| Compound | Symmetry | System | Method | Remark | Result | measured |
|---|---|---|---|---|---|---|
| InNi₂Zr | P6₃/mmc, hexagonal | - | DFT (PBEsol) | - | elastic stiffness constant C33 233.9 GPa; elastic stiffness constant C44 53.64 GPa; ν (Hill average) 0.329; speed of sound (longitudinal, polycrystalline) 5.193 km s⁻¹; isotropic aggregate V_S 2.621 km s⁻¹; Debye temperature Θ_D from the average sound velocity 350.1 K | - |
| Cu2InGaSe2S2 | Fmm2 | - | SevenNet-l3i5 (machine-learned potential) | - | lowest ω_opt(Γ) (< 0 if imaginary) 58.68 cm⁻¹ | - |
| Ba2SrCa | Pmmm | - | PET-MAD-S 1.6 (machine-learned potential) | - | cell volume per atom 55.5 Å³ per atom | - |
| Ti₃Se | Cmcm, orthorhombic | - | DFT (r2SCAN) | - | N(E) within ~0.2 eV of E_F 0.705 states/eV per atom | - |
| GaAlPdRu | Pmmm, orthorhombic | - | DFT (r2SCAN) | - | λ_e-ph 0.201; average distance an electron travels between collisions at 300 K 27.35 nm | - |
| Mg2Hg5Te7 | R3m | - | DFT (PBEsol) | - | ΔH_f -0.34 eV atom⁻¹ | - |
| NiSr₂BaO₄ | C2/c, monoclinic | at 7.5 GPa | r2SCAN+rVV10 | - | max. atomic spin moment m_s 1.355 μ_B | - |
| Sn₂GeSi | P3m1, trigonal | - | DFT (LDA) | - | N(E) within ~0.2 eV of E_F 0.140 states/eV per atom | - |
| Ca2SbN3 | C2/c | - | HSEsol | without LO-TO splitting | maximum zone-center phonon frequency (no LO-TO splitting) 693 cm⁻¹ | - |
| MnZr₃O | Pm3̄m, cubic | - | BEEF-vdW | - | N(E) within ~0.2 eV of E_F 0.875 states/eV per atom; spin polarization P close to the Fermi level -23.73 %; max. atomic spin moment m_s 3.481 μ_B | - |
| beta-gallium oxide | - | -1.6% uniaxial strain along [100] | hybrid DFT (HSE06) | - | calculated band gap 4.15 eV | unstrained Ga2O3 (beta, monoclinic, C2/m): band gap 4.6 eV (powder, 300 K, diffuse reflectance) |
| Al₃Cu₂PtZr₃ | P6̄2m, hexagonal | - | DFT (r2SCAN) | - | intrinsic resistivity at 300 K 47.6 uOhm cm | - |
| SnSi₃ | Imm2, orthorhombic | +0.8% uniaxial strain along [001] | DFT (r2SCAN) | without LO-TO splitting | maximum zone-center phonon frequency (no LO-TO splitting) 466 cm⁻¹ | - |
| CdTlNaS₂ | C2/m, monoclinic | - | BEEF-vdW | - | cell volume per atom 27.4 Å³ per atom | - |
| Nb₂Li₂Se₃Te | P3m1, trigonal | - | MACE-MPA-0 (machine-learned potential) | - | elastic stiffness constant C44 41.78 GPa; ν (Hill average) 0.231; speed of sound (longitudinal, polycrystalline) 4.689 km s⁻¹; isotropic aggregate V_S 2.772 km s⁻¹; Debye temperature Θ_D from the average sound velocity 340.6 K | - |
| Ti5Ru | Cmmm | - | r2SCAN+SOC | - | N(E) within ~0.2 eV of E_F 1.113 states/eV per atom | - |
| HfTiZrPd | P4mm | - | SevenNet-0 (machine-learned potential) | - | lowest ω_opt(Γ) (< 0 if imaginary) 64.87 cm⁻¹ | - |
| GaInSe₂I₂ | Cm, monoclinic | - | rVV10 | - | hole conductivity effective mass (directional harmonic mean) 0.378 mₑ; Voigt–Reuss–Hill shear modulus 7.88 GPa; isotropic Young's modulus in the Voigt–Reuss–Hill (VRH) scheme 20.69 GPa; ν (Hill average) 0.313 | - |
| RhKS₂ | P3̄m1, trigonal | - | DFT (PBEsol) | - | elastic stiffness constant C13 39.41 GPa; elastic stiffness constant C33 111.0 GPa; elastic stiffness constant C44 31.45 GPa; ν (Hill average) 0.278; speed of sound (longitudinal, polycrystalline) 5.310 km s⁻¹; isotropic aggregate V_S 2.945 km s⁻¹ | - |
| Ni₄Pt | I4/m, tetragonal | - | DFT (PBEsol) | - | total magnetic moment per atom 0.58 μB/atom | - |
| Al4P3Sb | I-42m | - | PET-OMat-S (machine-learned potential) | - | κ_l,avg (300 K) 24.45 W/m-K; lattice thermal conductivity perpendicular to the c axis at 300 K 26.34 W/m-K; phonon thermal conductivity along the c-axis at 300 K 20.66 W/m-K; average lattice thermal conductivity of the isotopically pure crystal at 300 K 24.76 W/m-K | - |
| MgB2GeO6 | R-3 | +3% biaxial strain in the (11-20) plane | DFT (PBEsol) | - | lowest ω_opt(Γ) (< 0 if imaginary) 225.6 cm⁻¹; mean electronic dielectric constant ε_∞ 3.411; mean long-wavelength refractive index 1.847 | - |
| Ta2P3 | P-6m2 | on the lattice of Mo2P3 | vdW-DF | - | N(E) within ~0.2 eV of E_F 0.666 states/eV per atom | - |
| RbO₂Cl | Cmcm, orthorhombic | +3.6% shear strain between [001] and [100] | hybrid DFT (HSE06) | - | calculated minimum direct band gap 4.806 eV | - |